{"compound": "Hf2ZrVN2", "space_group": "Pm", "method": "rMS-RPBEl", "remark": "doubtful: it includes the strain energy of another functional's geometry", "formation enthalpy [eV atom⁻¹]": -1.0}
{"compound": "AgInTe2", "space_group": "I-42m", "method": "r²SCAN", "formation enthalpy [eV atom⁻¹]": -0.3, "experiment": "AgInTe2 (I-42d): formation enthalpy -115 kJ/mol (at 298 K, by electromotive force measurements)"}
{"compound": "SrSn2Te3", "space_group": "P-3m1", "method": "MACE-MPA-0 (machine-learned potential)", "formation enthalpy [eV atom⁻¹]": -0.8}
{"compound": "Sn3Ge3Se2Te4", "space_group": "Cm", "method": "r2SCAN+rVV10", "formation enthalpy [eV atom⁻¹]": -0.2}